DFT results

hexagonal GaInO$_{3}$
functional: PET-OMat-S (machine-learned potential)
V/N: 12 Å^3/atom
observed: volume 11.42 Å³/atom (diffraction)